Calculated properties

formula  symmetry  case  theory  remark  result  lab value
orthorhombic F$_{2}$S$_{3}$SnSr$_{2}$  Pnma  -  revPBE+D3  -  ΔH$_{f}$ -2.26 eV atom⁻¹  -
YbVO4  I41/amd  -  revPBE  without LO-TO splitting  highest phonon wavenumber at q = 0 (without LO–TO splitting) 850 1/cm  highest zone-centre phonon 898 cm⁻¹ (Raman)
cubic GeRu$_{2}$V  Fm$\bar{3}$m  -  revPBE+D3  -  ΔH$_{f}$ -0.43 eV atom⁻¹  -
cubic Laves phase PrPt$_{2}$  -  -  GGA-PBE  -  a-axis lattice constant 7.838 Å  a = 7.709 Å
C15 GdFe2  Fd-3m  -  revPBE+D3  -  total magnetic moment per atom 1.33 Bohr magnetons per atom  saturation moment per atom 1.13 μB (MgCu2 type)
ZnS2  Pa-3  -  RPBE  -  ΔH$_{f}$ -0.28 eV atom⁻¹  -
hexagonal Cu$_{2}$La  P6/mmm  -  revPBE+D3  -  V/N 19.4 Å^3/atom  volume 20.76 Å³/atom (diffraction)
CoF2  P42/mnm  -  rVV10  -  V/N 11.9 Å^3/atom  volume 11.68 Å³/atom (diffraction)
cubic Hf$_{3}$N$_{4}$  -  -  HSEsol  -  elastic stiffness constant C$_{33}$ 476 GPa; elastic stiffness constant C$_{44}$ 144 GPa; elastic stiffness constant C$_{66}$ 144 GPa  -
hexagonal Mn$_{3}$Sn  P6$_{3}$/mmc  -  vdW-DF3-opt2  -  elastic stiffness constant C$_{33}$ 249 GPa; elastic stiffness constant C$_{44}$ 33.6 GPa; elastic stiffness constant C$_{66}$ 66.8 GPa  C33 165.3 GPa (hexagonal kagome, antiferromagnetic, single crystal, 300 K, resonant ultrasound spectroscopy), C44 52 GPa (hexagonal kagome, antiferromagnetic, single crystal, 300 K, resonant ultrasound spectroscopy), C66 50.8 GPa (hexagonal kagome, antiferromagnetic, single crystal, 300 K, resonant ultrasound spectroscopy)
eulytine (Bi$_{4}$O$_{12}$Si$_{3}$)  -  -  LAK  -  V/N 14.8 Å^3/atom  volume 14.32 Å³/atom (diffraction)
VCl3  R-3  -  GGA-PBEsol  -  V/N 23.0 Å^3/atom  volume 22.62 Å³/atom (diffraction)
cubic O$_{3}$Sc$_{2}$  Ia$\bar{3}$  r2SCAN-optimized structure  G0W0@PBE  -  computed E$_{g}$ (direct) 6.34 eV  band gap 5.7 eV
rock-salt AsPr  -  -  rVV10  -  ΔH$_{f}$ -1.48 eV atom⁻¹  formation enthalpy -73.4 kcal/mol, or -1.59 eV/atom (NaCl structure)
orthorhombic BH$_{4}$Li  -  -  HSE06 hybrid DFT  -  ΔH$_{f}$ -0.36 eV atom⁻¹  formation enthalpy -44.6 kcal/mol (single crystal, 298 K)
Ta4AlC3  P63/mmc  -  r²SCAN+rVV10  -  a-axis lattice constant 3.119 Å; lattice constant c 24.125 Å  a = 3.11, c = 24.1 Å (α, 413 MAX phase)
KEuSiS4  P21  -  PBE0  -  total magnetic moment per atom 0.86 Bohr magnetons per atom  -
skutterudite LaP$_{12}$Ru$_{4}$  -  -  r²SCANh  -  elastic stiffness constant C$_{33}$ 326 GPa; elastic stiffness constant C$_{44}$ 120 GPa; elastic stiffness constant C$_{66}$ 120 GPa  -
B1 AgBr  -  -  r²SCAN+D3  -  zone-centre transverse optical phonon frequency 90.3 1/cm  zone-centre TO phonon 80 cm⁻¹ (infrared reflectivity oscillator fit)
matlockite-type BiIO  -  -  optB86b-vdW  -  computed bandgap energy 1.51 eV  band gap 1.86 eV
rhombohedral CdCl$_{2}$  R$\bar{3}$m  -  BLYP  it relaxed far from the starting structure  V/N 49.0 Å^3/atom  volume 24.94 Å³/atom (diffraction)
ilmenite BiNaO$_{3}$  R$\bar{3}$  -  vdW-DF3-opt2  -  ΔH$_{f}$ -1.29 eV atom⁻¹  -
tetragonal OSeTh  P4/nmm  -  MS2  -  ΔH$_{f}$ -2.99 eV atom⁻¹  -
hexagonal B$_{2}$Mg  -  -  LAK  the same as without the splitting, since it is a metal in LAK  highest Γ phonon frequency (with NAC) 720 1/cm  -
pyrite-type RuSe$_{2}$  -  -  revPBE  -  V/N 18.2 Å^3/atom  volume 17.42 Å³/atom (diffraction)
MnWO4  P2/c  on the r2SCAN+U structure  HISS  -  computed E$_{g}$ (direct) 4.19 eV  -
B11 AgZr  P4/nmm  -  r2SCAN meta-GGA  -  ΔH$_{f}$ -0.13 eV atom⁻¹  -
V5Si3  I4/mcm  -  r²SCAN0  -  a-axis lattice constant 9.272 Å; lattice constant c 4.652 Å  a = 9.43 Å (W5Si3 type)
europium iron garnet (Eu$_{3}$Fe$_{5}$O$_{12}$)  -  -  r²SCAN+rVV10  -  bulk modulus B$_{0}$ 158 GPa  bulk modulus 155 GPa (garnet, single crystal, 298 K, from single-crystal stiffnesses)
orthorhombic Te$_{2}$W  -  -  GGA-PBEsol  -  ΔH$_{f}$ -0.11 eV atom⁻¹  formation enthalpy -38 kJ/mol, or -0.131 eV/atom (single crystal, 298.15 K, fluorine combustion calorimetry)
tetragonal FeGa$_{3}$  P4$_{2}$/mnm  -  AM05  -  V/N 15.4 Å^3/atom  volume 16.07 Å³/atom (diffraction)
orthorhombic Cd$_{3}$Cs$_{2}$Te$_{4}$  Ibam  -  r²SCAN+D3  -  a-axis lattice constant 6.729 Å; lattice constant b 13.132 Å; lattice constant c 15.548 Å  a = 6.667, b = 13.01, c = 15.39 Å (diffraction, on the paper's own axes)